{"formula": "rhombohedral GeMgN2", "sg": "R-3m", "case": "(10-10)-plane biaxial strain: +3%", "measured": "GeMgN2 (Pna21): band gap = 4.28 eV (film, optical transmittance)", "xc": "r²SCAN0", "calculated minimum direct band gap [eV]": 4.981}
{"formula": "MgTaCo2", "sg": "P4/mmm", "xc": "DFT-PBEsol", "polycrystalline longitudinal sound velocity [km/s]": 4.804, "speed of sound (shear waves, polycrystal) [km/s]": 2.648, "Θ_D (elastic) [K]": 365.9}
{"formula": "orthorhombic Ba2Co3MnSb4", "sg": "C222", "xc": "PBEsol+SOC", "DOS near E_F (about ±0.4 eV) [states/eV per atom]": 0.912, "largest local spin magnetic moment μ_spin [Bohr magnetons]": 3.102, "maximum absolute m_orb over all atomic sites [Bohr magnetons]": 0.063}
{"formula": "monoclinic Cl3HgLi", "sg": "C2/m", "xc": "rVV10", "effective mass of electrons [mₑ]": 0.46}
{"formula": "cubic AsTa3", "sg": "Pm-3n", "case": "in the V3As lattice", "xc": "DFT-PBEsol", "remark": "without LO-TO splitting", "maximum zone-center phonon frequency (no LO-TO splitting) [cm^-1]": 357}
{"formula": "tetragonal CsHgNaS2", "sg": "I-4m2", "xc": "TASK", "harmonic mean of the directional hole effective masses [mₑ]": 0.928}
{"formula": "trigonal ordered Sn1.25Si0.75C", "sg": "P3m1", "xc": "DFT (r2SCAN)", "E_f [eV/atom]": 0.53}
{"formula": "tetragonal LaPt2ScZn", "sg": "I-4m2", "case": "(001)-plane biaxial strain: -1.5%", "xc": "DFT-PBEsol", "calculated bandgap energy [eV]": 0.00}
{"formula": "KAgZnSeS", "sg": "P-1", "xc": "hybrid DFT (HSE06)", "calculated minimum direct band gap [eV]": 2.570}
{"formula": "rhombohedral AlBiMg2O6", "sg": "R3", "xc": "DFT-PBEsol", "bulk modulus [GPa]": 162}
{"formula": "rhombohedral AsBr6KLi2", "sg": "R-3", "xc": "PET-OMat-S (machine-learned potential)", "bulk modulus [GPa]": 12}
{"formula": "hexagonal Ga2PdPtZr2", "sg": "P-6m2", "xc": "DFT (r2SCAN)", "bulk modulus [GPa]": 149}
{"formula": "trigonal Ir3Mg2Sb", "sg": "P-3m1", "xc": "hybrid DFT (HSE06)", "E_f [eV/atom]": -0.46}
{"formula": "cubic CdO", "sg": "Fm-3m", "case": "ε_[001] = -0.8%, uniaxial", "xc": "r²SCAN+D3(BJ)", "strain energy [meV/atom]": 0.417, "σ_uniaxial (tensile > 0) [GPa]": -1.303}
{"formula": "YTiB4", "sg": "Pmma", "case": "2 + 2 superlattice", "xc": "MS0", "DOS near E_F (about ±0.4 eV) [states/eV per atom]": 0.242}
{"formula": "tetragonal AlN2P", "sg": "P-4m2", "case": "in the AlBN2 lattice", "xc": "hybrid DFT (HSE06)", "calculated bandgap energy [eV]": 0.00}
{"formula": "orthorhombic Al3As2InP2", "sg": "Amm2", "xc": "PBE0", "calculated minimum direct band gap [eV]": 2.680}
{"formula": "orthorhombic AgAl2Co4Cu", "sg": "Cmmm", "case": "(001)-plane biaxial strain: +4.5%, cell clamped out of plane", "xc": "DFT (r2SCAN)", "average nearest-neighbor distance [Å]": 2.599, "minimum first-shell coordination distance d_min of Al [Å]": 2.653, "longest center-to-vertex distance in the Al coordination polyhedron [Å]": 2.753}
{"formula": "monoclinic Al2As2Ga2SeSn", "sg": "C2", "xc": "hybrid DFT (HSE06)", "density ρ [g cm⁻³]": 4.500, "average nearest-neighbor distance [Å]": 2.501, "a-axis lattice constant [Å]": 13.08, "lattice parameter b [Å]": 5.822, "c lattice constant [Å]": 5.823, "β (conventional cell) [°]": 115.8}
{"formula": "ScSeF", "sg": "C2/m", "case": "+0.75% biaxial strain in the (001) plane", "xc": "G0W0+BSE", "exciton binding energy (lowest direct state) [eV]": 0.347, "real part of the complex refractive index at 589 nm with excitonic effects": 2.541}
{"formula": "orthorhombic AgAuCo2Si4Sr2", "sg": "C222", "xc": "DFT (LDA)", "remark": "doubtful: it includes the strain energy of another functional's geometry", "E_f [eV/atom]": -0.39}
{"formula": "2H-WTe2", "sg": "P63/mmc", "case": "+2% uniaxial strain along [0001]", "xc": "r²SCAN+rVV10", "average volume per atom [A^3/atom]": 26.3}
{"formula": "InGa2Al3As6", "sg": "Pmm2", "xc": "MS-PBEl", "average volume per atom [A^3/atom]": 24.2}
{"formula": "trigonal H6Li2O6Pt", "sg": "P-3", "case": "(0001)-plane biaxial strain: -2.25%, cell clamped out of plane", "xc": "HSE06+D3", "lowest zone-center optical phonon frequency (negative if imaginary) [cm^-1]": 178.8}
{"formula": "Cd3MgS4", "sg": "Amm2", "xc": "DFT (r2SCAN)", "lowest zone-center optical phonon frequency (negative if imaginary) [cm^-1]": 42.66, "direction-averaged lattice contribution to the thermal conductivity at 300 K [W/m-K]": 8.586, "κ_l,avg (300 K, no isotope scattering) [W/m-K]": 8.848}
{"formula": "hexagonal GeSb4Te7", "xc": "DFT (LDA)", "average volume per atom [A^3/atom]": 29.9}
{"formula": "tetragonal ordered Ga0.2Al0.8P", "sg": "I-4", "case": "(110)-plane biaxial strain: -0.5%", "xc": "DFT (r2SCAN)", "remark": "without LO-TO splitting", "maximum zone-center phonon frequency (no LO-TO splitting) [cm^-1]": 446}
{"formula": "monoclinic Cd2PbSeTe2", "sg": "Cm", "case": "ε_[010] = +0.75%, uniaxial", "xc": "DFT (r2SCAN)", "lowest zone-center optical phonon frequency (negative if imaginary) [cm^-1]": 23.41, "orientationally averaged electronic relative permittivity ε_r,∞": 7.465, "isotropically averaged refractive index n(λ → ∞)": 2.732}
{"formula": "cubic Lu2Se4Sr", "sg": "Fd-3m", "xc": "r²SCAN+D3(BJ)", "orientationally averaged electronic relative permittivity ε_r,∞": 5.114, "isotropically averaged refractive index n(λ → ∞)": 2.261, "birefringence (n_e − n_o)": 0.000}
{"formula": "Pb3CdTe4", "sg": "Pmmm", "xc": "SevenNet-l3i5 (machine-learned potential)", "bulk modulus [GPa]": 40}
{"formula": "tetragonal Ir3Li", "sg": "P4/mmm", "case": "in the Ir3Zn lattice", "xc": "DFT-PBEsol", "intrinsic resistivity at 300 K [micro-ohm cm]": 10.4}
{"formula": "tetragonal Ag4Au2NbS8Ta", "sg": "P-4m2", "case": "(001)-plane biaxial strain: -2%", "xc": "r²SCAN+SOC", "strain energy [meV/atom]": 4.308, "mean biaxial stress (tension positive) [GPa]": -1.327}